DFT results

1. GaAlNSb [P3m1, trigonal]: DFT (LDA) (remark: doubtful: the cell is unstable against strain in DFT) second-order elastic constant C$_{11}$ 163.2 GPa, second-order elastic constant C$_{12}$ 83.34 GPa, second-order elastic constant C$_{13}$ 14.79 GPa, second-order elastic constant C$_{33}$ 76.88 GPa, second-order elastic constant C$_{44}$ -34.58 GPa
2. Nb$_2$MoO$_8$ [Cmm2, orthorhombic], +3% (001) biaxial strain: GW (G0W0 from PBEsol) computed lowest direct band-gap energy E$_{dir}$ 2.804 eV
3. Ti10FeCo [I4/mmm]: SevenNet-0 (machine-learned potential) frequency of the lowest Γ-point optical mode (negative values denote imaginary frequencies) -33.45 cm⁻¹
4. LuInSe$_2$ [R$\bar{3}$m, rhombohedral]: DFT-PBEsol mass density 7.098 g/cm^3, mean distance to the closest neighbouring atom 2.895 Å, a-axis lattice constant 3.982 Å, unit-cell edge length c 22.88 Å, mean Lu-site bond distance (CN = 6) 2.793 Å
5. silica [Ia$\bar{3}$d, cubic], -1.5% (111) biaxial strain: DFT (r2SCAN) volume per atom 16.9 Å³/atom; vs measured: unstrained SiO2 (P3121): volume = 12.58 Å³/atom (diffraction)
6. Ag$_7$Bi$_3$ [C2/m, monoclinic], at the lattice parameters of Ag$_7$In$_3$: DFT (r2SCAN) mean distance to the closest neighbouring atom 2.884 Å, mean Bi-site bond distance (CN = 12) 2.995 Å
7. Y3TlC [Pm-3m], on the lattice of Sc3TlC: optB88-vdW D(E) averaged from about 0.2 eV below to about 0.2 eV above E$_F$ 0.241 states/eV per atom
8. Bi4Ge3O12 [I4/mmm], +4.5% uniaxial strain along [110]: SCAN E$_{onset}$ (α = 10 μm⁻¹) 4.007 eV, R(589 nm) 19.64 %, 589 nm refractive index 2.592, k (589 nm) 0.003, 193 nm refractive index 2.415, k (193 nm) 1.685; vs measured: unstrained Bi4Ge3O12 (I-43d): refractive index = 2.15 (mean index)
9. Ni$_2$PdSn$_2$ [P3m1, trigonal]: DFT (r2SCAN) E$_f$ -0.29 eV per atom
10. lithium potassium molybdate [I$\bar{4}$, tetragonal], at the lattice parameters of KLiCrO$_4$: hybrid DFT (HSE06) computed band gap E$_g$ 6.24 eV
11. R-niobium pentoxide, +1% (010) biaxial strain: hybrid DFT (HSE06) longest center-to-vertex distance in the O coordination polyhedron 2.211 Å, ε$_⊥$ (normal to the (010) plane) -0.661 %
12. Ga$_5$AlSb$_3$As$_3$ [P3m1, trigonal]: hybrid DFT (HSE06) computed lowest direct band-gap energy E$_{dir}$ 0.264 eV
13. C$_7$H$_5$Bi [Pc, monoclinic]: PET-OMAD-S+D3(BJ) (machine-learned potential) frequency of the lowest Γ-point optical mode (negative values denote imaginary frequencies) 19.15 cm⁻¹
14. carbon dioxide [P4$_2$/mnm, tetragonal], external pressure of 6 GPa: r2SCAN+rVV10 (remark: doubtful) volume change -21.52 %
15. HgMg2Zn2SeTe4 [Cm], +1% biaxial strain in the (010) plane: DFT-PBEsol E(ε) − E(0) 1.353 meV atom⁻¹, mean in-plane normal stress in the tension-positive convention 0.756 GPa
16. Sr$_2$NiPtO$_6$ [P$\bar{3}$m1, trigonal]: LDA+U (remark: doubtful) hole effective mass m$_h$* harmonically averaged over directions 2.912 m_e
17. Ca2HFBr2 [P-4m2]: PET-MAD-S 1.6 (machine-learned potential) (remark: doubtful: it relaxed to a cell whose proportions differ from the given one's by over 8%) volume per atom 20.1 Å³/atom
18. CdGeSe [P3m1, trigonal]: DFT (LDA) (remark: without LO-TO splitting) ω$_{max}$(Γ) 177 cm⁻¹
19. La5YSb6 [C2/m]: hybrid DFT (HSE06) D(E) averaged from about 0.4 eV below to about 0.4 eV above E$_F$ 0.096 states/eV per atom
20. ZrMnPd$_6$ [P4/mmm, tetragonal]: PET-OMat-S (machine-learned potential) E$_f$ -0.56 eV per atom
21. ZrRuSi [Pnma]: PET-MAD-S 1.6 (machine-learned potential) energy per atom referenced to the P$\bar{6}$2m structure 20.37 meV atom⁻¹
22. RbCdCl$_2$Br [P4/mmm, tetragonal], under uniaxial strain of +2% in the [001] direction, other dimensions fixed: DFT-PBEsol computed band gap E$_g$ 1.30 eV
23. Ca$_6$SnSiO$_2$ [P4/mmm, tetragonal], +2.4% biaxial strain parallel to (110), zero out-of-plane strain: SevenNet-l3i5 (machine-learned potential) E(ε) − E(0) 10.02 meV atom⁻¹, mean in-plane normal stress in the tension-positive convention 2.831 GPa
24. Ag$_2$MnGaSe$_4$ [Aem2, orthorhombic]: DFT (r2SCAN) (remark: doubtful: it includes the strain energy of another functional's geometry) energy difference ΔE with respect to the I$\bar{4}$ ordered configuration 10.61 meV atom⁻¹
25. α-PbO [P4/nmm], +6.75% shear strain between [100] and [001]: hybrid DFT (HSE06) average electron effective mass 0.33 m_e
26. Ag$_3$AlGa$_2$S$_6$ [P31m, trigonal], P31m ordering, 33% unlike pairs: HSEsol E$_{onset}$ (α = 10 μm⁻¹) 2.961 eV, R(589 nm) 25.63 %, 589 nm refractive index 3.051, k (589 nm) 0.010, 193 nm refractive index 2.519, k (193 nm) 1.715
27. NbPt$_2$Co [P4/mmm, tetragonal]: hybrid DFT (HSE06) bulk modulus B 277 GPa
28. Ca$_4$Mg$_2$As$_2$BiSb [Cm, monoclinic]: hybrid DFT (HSE06) computed lowest direct band-gap energy E$_{dir}$ 1.654 eV
29. C18H15BrF3NO [P1]: r2SCAN+D3(BJ) (remark: doubtful) hole effective mass m$_h$* harmonically averaged over directions 4.393 m_e
30. BaZnCd$_6$ [P4/mmm, tetragonal]: DFT-PBEsol D(E) averaged from about 0.2 eV below to about 0.2 eV above E$_F$ 0.473 states/eV per atom
31. K$_2$ZrPoO$_6$ [Fm$\bar{3}$m, cubic]: SCAN E$_f$ -2.10 eV per atom
32. FeCo$_3$Pd$_3$ [Imm2, orthorhombic]: DFT-PBEsol longest center-to-vertex distance in the Co coordination polyhedron 2.874 Å